DFT results

BiSbSe2Te (#10), sheet, 1-layer-thick film
functional: PBE+D3(BJ)
EA: 4.7 eV

In3Ga2P3As2 (#44), (100) surface plane, film thickness 6.2 Å
functional: PBE
EA: 4.6 eV

Ga2AsSb (#160), (11-20) surface plane, film thickness 6.3 Å
functional: PBEsol
EA: 4.8 eV

CdGeO3 (cadmium metagermanate) (#167), (11-20) surface plane, film thickness 10.6 Å
functional: PBEsol
remark: doubtful: the cells may differ in a second way, such as a distortion that only some of them made, so their differences needn't come from the stated change
EA: 5.2 eV

Si3Ge2Sn (#156), (11-20) surface plane, slab thickness 8.1 Å, H-passivated
functional: PBE
EA: 3.4 eV

antifluorite Li2S (Fm-3m), (111) surface, 9.9 Å film
functional: revPBE+D3(BJ)
EA: 0.9 eV

chalcopyrite-type zinc germanium diphosphide, (110) surface plane, film thickness 9.7 Å
functional: PBE
EA: 4.6 eV
observed: ZnGeP2 (I-42d): electron affinity = 3.58 eV

YTaO4 (P21/c), (010) surface, 7.4 Å film
functional: PBE
EA: 3.7 eV

MoSSe (#186), sheet, 1-layer-thick film
functional: LDA
remark: doubtful
EA: 3.8 eV

α-gallium mononitride, (10-10) surface plane, film thickness 8.4 Å
functional: PBE+D4
EA: 4.2 eV
observed: electron affinity = 4.06 eV ((10-10) face, scanning tunnelling spectroscopy in vacuum)

ZrGeO4 (zirconium orthogermanate) (#65), (010) surface plane, film thickness 16.7 Å
functional: HSE06@PBE
EA: 5.6 eV

MgZnO2 (#160), (11-20) surface plane, film thickness 6.5 Å
functional: HSE06@PBE
EA: 3.4 eV

HfSnO4 (#65), (010) surface plane, film thickness 6.8 Å
functional: PBEsol
EA: 4.9 eV

Na3HF2 (C2/m), (001) surface, 19.0 Å film
functional: LDA
EA: 0.9 eV

ZrSn2Se5S, sheet
functional: PBEsol
EA: 5.6 eV

B2NP (#160), (11-20) surface plane, film thickness 8.7 Å
functional: HSEsol
EA: 4.2 eV

BiSb3SeS3Te2, sheet
functional: HSEsol
remark: doubtful
EA: 4.8 eV

HgCdSe2, (11-20) film, about 9 Å thick, with S for the outermost Se
functional: r2SCAN+D3(BJ)
EA: 4.5 eV

GaAl2Sb3 (#8), (010) surface plane, film thickness 13.0 Å
functional: PBE
EA: 4.1 eV

B1 lead monosulfide, (110) surface plane, film thickness 8.3 Å
functional: HSE06
EA: 3.1 eV
observed: PbS (Fm-3m): electron affinity = 4.6 eV (300 K)

In3Al2GaS3Se3, sheet
functional: r2SCAN
remark: doubtful
EA: 3.5 eV

GaB2As3 (#44), (100) surface plane, film thickness 7.2 Å
functional: PBE
EA: 4.5 eV

tellurium-I, (0001) surface plane, film thickness 6.0 Å
functional: r2SCAN+rVV10
EA: 5.3 eV
observed: Te (hexagonal, P3121): electron affinity = 4.44 eV

α-magnesium dihydride (#136), (001) surface plane, film thickness 6.0 Å
functional: r2SCAN
EA: 1.8 eV

InGaSe2 (#8), sheet, 1-layer-thick film
functional: PBE+D3
remark: doubtful
EA: 4.1 eV

Nowotny–Juza lithium zinc phosphide, (110) surface plane, film thickness 18.3 Å
functional: PBE
EA: 2.9 eV

BeZn2S2Se (#156), (11-20) surface plane, film thickness 5.6 Å
functional: r2SCAN
EA: 3.6 eV

elemental silicon-I, (001) surface plane, slab thickness 12.3 Å, H-passivated
functional: LDA
EA: 4.1 eV

thortveitite (scandium pyrosilicate) (#12), (110) surface plane, film thickness 5.1 Å
functional: r2SCAN
EA: 3.0 eV

YScAlN3 (#156), (11-20) surface plane, film thickness 8.0 Å
functional: PBEsol
EA: 2.5 eV

α-Ga2O3 (R-3c), (0001) surface, 9.0 Å film
functional: PBEsol
EA: 4.1 eV
observed: Ga2O3 (C2/m): electron affinity = 4 eV

FeAsS (iron arsenide sulfide) (#14), (001) surface plane, film thickness 5.3 Å
functional: PW91
remark: doubtful
EA: 4.8 eV